Crystal  Symmetry  Case  Method  Remark  Result  lab value
Hg2SnCdS4  #47  -  PBEsol  -  formation enthalpy -0.29 eV atom⁻¹  -
Ta5CN4  R-3m  at 1.5 GPa  PBE  -  mean density of states in a window of roughly ±0.2 eV centred on EF 0.372 states/eV per atom  -
AlOsBa2S6  #225  -  MACE-MPA-0 (machine-learned potential)  -  volume 22.0 Å³/atom  -
ordered RbCl0.5Br0.5  #123  under biaxial strain of -1.5% in the (001) plane  PBE  -  lowest zone-center optical phonon frequency (negative if imaginary) 43.70 cm⁻¹; ε∞ (isotropic average) 2.740; long-wavelength index of refraction (isotropic average) 1.655; birefringence (ne − no) 0.000  -
ordered Hf0.5Zr0.5S2  #164  uniaxial strain ∥ [1-100]: -2.4%, transverse dimensions constant  PBE+D3(BJ)  -  average nearest-neighbor distance 2.526 Å; minimum distance from Zr to its nearest neighbors 2.534 Å; largest Zr–ligand distance in the first coordination shell 2.549 Å  -
PbLiAs  #131  -  r2SCAN  -  volume 28.1 Å³/atom  -
MgZn2-type Mg2Yb  -  in the CaMg2 lattice  PBEsol  -  mean density of states in a window of roughly ±0.4 eV centred on EF 0.668 states/eV per atom  -
wurtzite GaN  P63mc  -2% uniaxial strain along [1-100]  PET-OMat-S (machine-learned potential)  -  lowest zone-center optical phonon frequency (negative if imaginary) 139.9 cm⁻¹  -
ordered Sc0.8In0.2N  #12  uniaxially strained by -1% along [100]  PET-OMat-S (machine-learned potential)  -  strain energy per atom 1.241 meV per atom; uniaxial normal stress (compression negative) -3.356 GPa  -
NbVO4  #4  ferromagnetic (001) planes stacked antiferromagnetically  AM05  doubtful  mean density of states in a window of roughly ±0.4 eV centred on EF 0.614 states/eV per atom; largest single-site spin moment (m_max) 1.254 Bohr magnetons; energy difference E − EFM (reference initialized as FM) 117.0 meV per V atom  -
NbSSe  #186  -  r2SCAN  -  mean density of states in a window of roughly ±0.2 eV centred on EF 0.880 states/eV per atom  -
27R-SiC  -  -  PET-MAD-S 1.6 (machine-learned potential)  -  formation enthalpy -0.34 eV atom⁻¹  SiC (phase not stated): formation enthalpy = -65.3 kJ/mol (298 K, marked uncertain)
CoAuAs  #189  at p = 7.5 GPa  PW91  -  mean density of states in a window of roughly ±0.2 eV centred on EF 0.932 states/eV per atom; spin polarization around the Fermi energy -52.61 %; largest single-site spin moment (m_max) 0.794 Bohr magnetons  -
MoReS2Se2  P-6m2  +1.5% uniaxial strain along [11-20], other dimensions held  rev-vdW-DF2  -  mean density of states in a window of roughly ±0.2 eV centred on EF 0.424 states/eV per atom  -
TiVO4  I-4m2  -3.6% uniaxial strain along [001], other dimensions held  PBE  doubtful: the average over energy may be far from the value at the Fermi level itself, and can even change the other way  mean density of states in a window of roughly ±0.2 eV centred on EF 0.512 states/eV per atom; spin polarization around the Fermi energy 90.89 %  -
layered perovskite MoSr2O4  #139  -  rev-vdW-DF2  -  mean density of states in a window of roughly ±0.2 eV centred on EF 0.350 states/eV per atom  -
Ti2LaNaO6  #121  at p = 4 GPa  optB88-vdW  -  calculated energy band gap 2.15 eV  -
Ti3GeO8  #5  -  PBEsol  doubtful  direction-averaged hole mass mh (harmonic mean) 1.591 m₀  -
V3Bi3N8  #6  uniaxially strained by -1.2% along [100]  PBE  -  volume 17.3 Å³/atom  -
CdF2  #62  -  PBE  -  lowest zone-center optical phonon frequency (negative if imaginary) 47.48 cm⁻¹; ε∞ (isotropic average) 3.044; long-wavelength index of refraction (isotropic average) 1.745  CdF2 (Fm-3m): refractive index = 1.57 (single crystal, at 1064 nm); CdF2 (fluorite, Fm-3m): electronic permittivity = 2.4
Hf2SrBaO6  #65  -  PBE  -  formation enthalpy -3.31 eV atom⁻¹  -
BaTiO3  Amm2  +3% uniaxial strain along [010]  PBEsol  -  electron band mass 0.79 m₀  BaTiO3 (P4mm): electron mass = 6.5 m_e (n-type)
HfTiPb2O6  #107  -  PBEsol  -  lowest zone-center optical phonon frequency (negative if imaginary) -34.21 cm⁻¹; ε∞ (isotropic average) 6.907; long-wavelength index of refraction (isotropic average) 2.628; birefringence (ne − no) -0.055  -
chalcopyrite-type NaPN2  -  -  GLLB-SC  -  electron band mass 0.91 m₀  -
Zn3Cd4Te7  #44  -  TPSS  -  volume 32.7 Å³/atom  -
Ni  -  -  PBE  -  volume 10.9 Å³/atom  volume = 10.94 Å³/atom (diffraction)
AgW3  #10  uniaxially strained by -1% along [010]  PBE  -  largest Ag–ligand distance in the first coordination shell 3.308 Å; average transverse strain 0.470 %  -
GaAl6PAs6  Cm  -  rSCAN  -  direction-averaged hole mass mh (harmonic mean) 0.263 m₀  -
zinc blende Si0.5Ge0.5  -  -  optB88-vdW  -  volume 22.1 Å³/atom  -
ZnTi4GeC2  #187  -  PBE  -  formation enthalpy -0.72 eV atom⁻¹  -
Mn2K2Sb2O7  #164  -  PBE+U  -  net magnetization 0.61 μ_B/atom  -
LiAg2Al2  P4/nmm  -  PET-OMAD-S (machine-learned potential)  -  formation enthalpy -0.01 eV atom⁻¹  -